First-principles data

GGA-PBEsol run on Ca1 O6 Sr1 Ti1 Zr1 (I-4), +2% axial strain along [100] at fixed cross-section finished: calculated band gap Eg = 2.83 eV
GGA-PBE run on zirconium titanium germanide (ZrTiGe2) (P-6m2), initial space group P3m1 finished: calculated band gap Eg = 0.00 eV
MS2 run on Cu2 Ge1 Te4 Zn1 (I-42m), (100) plane strained biaxially by +2%, remaining dimensions unchanged finished: calculated band gap Eg = 0.00 eV
HSE run on lutetium gallium aluminum oxide (LuGaAl2O6) (R3) finished: calculated band gap Eg = 5.43 eV
r²SCAN run on aluminum gallium antimonide (AlGa3Sb4) (P-43m), +2.4% axial strain along [111] at fixed cross-section finished: calculated band gap Eg = 0.22 eV
HSE06@PBE run on cesium lead tin selenide (Cs4PbSnSe6) (Cm), (001) plane strained biaxially by +3%, remaining dimensions unchanged finished: calculated band gap Eg = 1.91 eV
HSEsol run on InSb2AlN4 (P-4m2) finished: calculated band gap Eg = 0.00 eV
LAK run on copper manganese oxide (CuMnO2) (P-1), P = 2.5 GPa finished: calculated band gap Eg = 0.90 eV
GGA-PBEsol run on gallium aluminum arsenide (Ga3AlAs4) (Pmm2), lattice fixed to that of Ga3AlP4 finished: calculated band gap Eg = 1.10 eV [lab value: Ga0.75Al0.25As (alloy, F-43m): band gap 1.81 eV (film, 300 K, direct, reflectivity)]
RPBE run on lead nickel tin sulfide (PbNi3SnS2) (R-3m), (0001) plane strained biaxially by +1.2% finished: calculated band gap Eg = 0.00 eV
HSE06@PBE run on O4 Si1 Sn1 (Cmmm) finished: calculated band gap Eg = 3.66 eV
GGA-PBEsol run on Si3N4 (silicon nitride) (P63/m), P = 20 GPa finished: calculated band gap Eg = 4.39 eV [lab value: Si3N4 (amorphous) at ambient pressure: band gap 5.0 eV (298 K)]
B3PW91 run on ZnSe (zinc selenide), uniaxially strained by +1% along [111] finished: calculated band gap Eg = 2.49 eV [lab value: unstrained ZnSe (F-43m): band gap 2.67 eV (300 K, direct)]
r²SCAN run on NiWO4 (P2/c), spins ferromagnetic finished: calculated band gap Eg = 1.65 eV [lab value: NiWO4 (wolframite, P2/c): band gap 2.97 eV]
HSE run on Ga2 Ge2 S3 Se2 (P3m1), lattice fixed to that of Sc2Ge2Se2S3 (remark: doubtful: the step to a band edge, which was taken from another method's bands, may not hold here) finished: calculated band gap Eg = 0.16 eV
r²SCAN run on Cd1 Ge1 Li2 Se4 (I-42m) finished: calculated band gap Eg = 1.88 eV [lab value: Cd1 Ge1 Li2 Se4 (Pna21): band gap 2.5 eV (powder, diffuse reflectance)]